PBEsol+SOC gives TiTaMn4 in F-43m a magnetic moment of 0.47 μB per atom.
PBEsol+SOC gives NaReF6 in R-3m a magnetic moment of 0.23 μB per atom.
optPBE-vdW predicts that MnFeCoNi in R3m (+4.5% biaxial strain in the (0001) plane) has a magnetic moment of 0.94 μB per atom. In experiments on unstrained MnFeCoNi (fcc, Fm-3m), the saturation moment per atom is 0.19 μB (as-cast, not at 0 K).
MS2 predicts that CrPt2Al in P4/mmm has a magnetic moment of 0.00 μB per atom.
MS0 gives GdSn3 in P4/mmm a magnetic moment of 0.00 μB per atom.
TM predicts that WCo4Pt in F-43m has a magnetic moment of 0.83 μB per atom.
AM05 predicts that ordered MnAl0.5Ga0.5Ge in Imma (ferromagnetically ordered) has a magnetic moment of 0.55 μB per atom.
hybrid DFT (HSE06) predicts that chromium diarsenide in Pnnm (parallel spin alignment) has a magnetic moment of 0.67 μB per atom.
PBE+U gives SrAgCoF6 in Cc a magnetic moment of 0.44 μB per atom.
TM gives CrTaN2 in Cm a magnetic moment of 0.00 μB per atom.
DFT (LDA) gives Ta3Nb2CrC6 in P3m1 ([1-100] axis strained uniaxially by -3%) a magnetic moment of 0.12 μB per atom.
DFT (r2SCAN) gives LaCr2Si2 in I4/mmm ([110] axis strained uniaxially by -0.8%) a magnetic moment of 0.00 μB per atom.
SOGGA gives RuIr3Co4 in C2/m (parallel spin alignment) a magnetic moment of 0.67 μB per atom.
hybrid DFT (HSE06) predicts that IrCo2NiGa4 in R-3m has a magnetic moment of 0.35 μB per atom.
DFT (r2SCAN) gives Sr2VO4 in I4/mmm (lattice parameters set to Sr2SiO4 values) a magnetic moment of 0.14 μB per atom.
AM05 gives cesium hexafluoroiridate(IV) in Fm-3m a magnetic moment of 0.11 μB per atom.
rVV10 predicts that Mn2CoGe in P4/mmm has a magnetic moment of 1.30 μB per atom. As measured, Mn2CoGe (F-43m) has a saturation moment per atom of 0.7475 μB (polycrystal, 5 K, SQUID).
DFT (r2SCAN) predicts that Ru3Co4Sn2 in P-3m1 (remark: not the ground state) has a magnetic moment of 0.73 μB per atom.
rSCAN gives NiCu in P3m1 (under 4 GPa pressure) a magnetic moment of 0.28 μB per atom.
DFT-PBEsol predicts that barium hexafluororhodate(IV) in R-3m has a magnetic moment of 0.12 μB per atom.
hybrid DFT (HSE06) gives RuGaCl6 in R-3 a magnetic moment of 0.12 μB per atom.
DFT (r2SCAN) predicts that Sc2TaMn3 in P4/mmm (remark: doubtful) has a magnetic moment of 0.62 μB per atom.
DFT-PBEsol gives Mn2NiAl2B2 in Cmmm a magnetic moment of 0.03 μB per atom.
DFT-PBEsol predicts that double perovskite LiLa2RuO6 ([100] axis strained uniaxially by +1%) has a magnetic moment of 0.30 μB per atom.
DFT (LDA) predicts that CsAuMnTe2 in Cmme (uud spin arrangement) has a magnetic moment of 0.33 μB per atom.
HSEsol predicts that Cs2MoI3Br3 in P-3m1 ((0001) biaxial strain, ε = +1%) has a magnetic moment of 0.22 μB per atom.
DFT (r2SCAN) predicts that Co2Pd2Ni3 in R3m has a magnetic moment of 0.93 μB per atom.
DFT-PBEsol predicts that Fe3Ir8 in C2/m ([001], [010] shear strain component = +1.12%) has a magnetic moment of 0.63 μB per atom.
hybrid DFT (HSE06) gives VMn2GaO6 in R3 ((0001) biaxial strain, ε = -1.6%) a magnetic moment of 1.00 μB per atom.
DFT (LDA) predicts that Cu2MnSiS3Se in Cm (at 5 GPa) has a magnetic moment of 0.62 μB per atom.
DFT (LDA) predicts that ordered PbMnS0.5Te1.5 in C2/m (remark: not the ground state) has a magnetic moment of 1.25 μB per atom.
DFT (r2SCAN) gives Ru6Cu2IrCo6 in Cm ([001] axis strained uniaxially by +1.6%) (remark: not the ground state; doubtful: two programs disagree under PBEsol) a magnetic moment of 1.14 μB per atom.